Computed values

When MgCN₂ (R3̄m, #166) is calculated with r2SCAN, the crystal density is 2.47 g/cm^3, the energy above the convex hull of competing phases is -317 meV atom⁻¹ and the cohesive energy is 5.48 eV atom⁻¹. We ran HSE06 on LaAuO2 (P63/mmc) and found that its calculated minimum direct band gap is 3.85 eV and its calculated E_g (with SOC) is 3.47 eV. When Ta₂CuGa₃ (112̄1) (P6₃/mmc, #194) is calculated with r2SCAN, the surface energy σ is 1.9 J/m². When Mo₃Cr₂₂Ni₅₀ (P1, #1) is calculated with r2SCAN, the crystal density is 8.63 g/cm^3, the energy above the convex hull of competing phases is 21 meV atom⁻¹, the cohesive energy is 4.34 eV atom⁻¹ and the DOS at the Fermi level is 0.85 per eV per atom. When Ce2(CN2)N2 (P-3m1) is calculated with r2SCAN, the G is 26 GPa and the Young's modulus (Y) is 72 GPa. We ran r²SCAN+rVV10 on In₂TeSe (P6̄m2, #187) and found that its crystal density is 5.58 g/cm^3, its energy above the convex hull of competing phases is 19 meV atom⁻¹ and its cohesive energy is 3.15 eV atom⁻¹. We ran r2SCAN on Zr₄Ir₂N (311) (Fd3̄m, #227) and found that its surface energy σ is 2.2 J/m². We ran PBEsol on Y₂AuGe (Amm2, #38) and found that its G is 47 GPa and its Young's modulus (Y) is 120 GPa. When LiCu₂₄Al₇ (Imm2, #44) is calculated with r2SCAN, the G is 52 GPa and the Young's modulus (Y) is 140 GPa. When NdPd₂As₂ (I4/mmm, #139) is calculated with r2SCAN, the cell volume per atom is 19 Å^3/atom. We ran LDA on HfTi₃N₄ (Cmmm, #65) and found that its formation enthalpy is -2.1 eV atom⁻¹. We ran r²SCANh on Cu₈InGa₇O₁₆ (C2/m, #12) and found that its formation enthalpy is -1.5 eV atom⁻¹. We ran r2SCAN on Cr5Si (Cmmm) (no spin) and found that its formation enthalpy is 0.0 eV atom⁻¹. We ran r2SCAN on Ba3Si2As4 (C2/c) and found that its crystal density is 4.61 g/cm^3, its energy above the convex hull of competing phases is -13 meV atom⁻¹ and its cohesive energy is 3.99 eV atom⁻¹. Experiment gives Ca5Ge3O11 (P-1) a volume of 13.60 Å³/atom (diffraction). We ran HSE06 on Ca₅Ge₃O₁₁ (C2/m, #12) and found that its cell volume per atom is 14 Å^3/atom. We ran r2SCAN on V8Tc (I4/mmm) and found that its crystal density is 7.01 g/cm^3, its energy above the convex hull of competing phases is 3 meV atom⁻¹, its cohesive energy is 4.99 eV atom⁻¹ and its DOS at the Fermi level is 1.26 per eV per atom.